Simulation summary

At the PET-OMAD-S (machine-learned potential) level, monoclinic Al3P2As (No. 12) shows a cell volume per atom of 21.9 A^3/atom. At the MACE-MPA-0 (machine-learned potential) level, A15 V3Au (-2.4% (001) biaxial strain) shows a cell volume per atom of 14.3 A^3/atom. As measured, unstrained V3Au (Pm-3m) has a volume of 15.57 Å³/atom (diffraction). According to PBEsol, Au2Ag8InSb (C2/m) has a cell volume per atom of 17.7 A^3/atom. At the revTPSS level, rhombohedral Ca2STe (No. 160) shows a cell volume per atom of 37.4 A^3/atom. According to LAK, SnSi (F-43m) has a cell volume per atom of 28.4 A^3/atom. At the PET-OMat-S+D3(BJ) (machine-learned potential) level, orthorhombic ScMoN3 (No. 26) shows a cell volume per atom of 11.8 A^3/atom. According to r²SCAN, rhombohedral Ca2BiBr (No. 166) has a cell volume per atom of 33.0 A^3/atom. According to LDA, TaNbNi6 (Cmmm) has a cell volume per atom of 11.5 A^3/atom.